We ran GGA-PBEsol on Mn6RuPtN2 in P4/mmm ((001)-plane biaxial strain: -1.5%) (remark: doubtful) and found that its strain along the (001) plane normal is -0.077 %.
We ran r²SCAN on CdTiSi2O7 in C2 (remark: doubtful) and found that its m_h* (harmonic average over directions) is 2.774 m_e.
We ran MACE-MPA-0+D3(BJ) (machine-learned potential) on PbBi2Nb2O9 in I4/mmm and found that its average volume per atom is 13.8 Å³/atom. Experiment gives it a volume of 13.78 Å³/atom (diffraction).
When In6TeSe2S3 in Cm (under uniaxial strain of -3.6% in the [100] direction, other dimensions fixed) is calculated with LDA, the calculated min. direct gap is 0.419 eV.
We ran TPSS on CuBO2 in P21/c and found that its calculated bandgap is 1.65 eV.
When Nb2O5 in Pmmn (+1.5% biaxial strain in the (010) plane) is calculated with HSE06@PBE, the calculated bandgap is 4.28 eV. As measured, Nb2O5 (phase not stated) has a band gap of 3.4 eV (n-type).
When ZnCd2WN4 in Pc ((001)-plane biaxial strain: -0.75%) is calculated with SevenNet-0 (machine-learned potential), the average volume per atom is 14.7 Å³/atom.
We ran r²SCAN on fluorite-type Al2Cu in Fm-3m (at 20 GPa) and found that its calculated bandgap is 0.00 eV. In the lab, Al2Cu (Al2Cu type, I4/mcm) at ambient pressure shows a band gap of 0 eV (a metal, no gap).
When α-TiNBr in Pmmn ((001)-plane biaxial strain: -0.75%) is calculated with LDA+U (remark: doubtful), the effective mass of electrons is 0.44 m_e.
We ran GGA-PBEsol on BiFeO3 in P4mm (on the lattice of BiRuO3) and found that its calculated bandgap is 0.00 eV.
When Ti7CN6 in R-3m (uniaxial strain ε = -3.6% along [1-100]) is calculated with r²SCAN, the density of states within about 0.4 eV of the Fermi energy is 0.369 states/eV per atom, the energy difference ΔE with respect to the unstrained lattice is 19.61 meV per atom and the uniaxial stress (tension positive) is -18.28 GPa.
We ran GGA-PBE on MgZnW2O8 in P2 and found that its calculated min. direct gap is 3.117 eV.
When HgGeSb2 in R3m is calculated with GGA-PBEsol, the density of states within about 0.2 eV of the Fermi energy is 0.327 states/eV per atom.
When Ge4STeSe2 in Pm (-1.5% biaxial strain in the (001) plane) is calculated with rVV10, the energy difference ΔE with respect to the unstrained lattice is 3.160 meV per atom and the mean biaxial stress (tension positive) is -1.347 GPa.
We ran r²SCAN on Pt8Ge3Si5 in Pm (uniaxial strain ε = +2% along [100]) and found that its density of states within about 0.4 eV of the Fermi energy is 0.258 states/eV per atom, its energy difference ΔE with respect to the unstrained lattice is 3.324 meV per atom and its uniaxial stress (tension positive) is 2.839 GPa.
When cubic perovskite AgTaO3 ((001)-plane biaxial strain: -1%) is calculated with GGA-PBEsol (remark: doubtful), the m_h* (harmonic average over directions) is 1.596 m_e.